Computed values

GeTe (#216) / r²SCAN / mean atomic volume: 37.7 Å³/atom; vs experiment: GeTe (Fm-3m): volume = 26.81 Å³/atom (diffraction)
ordered AlP₀.₂As₀.₈ (#119) / PBE / hole effective mass (harmonic mean over directions): 0.251 m₀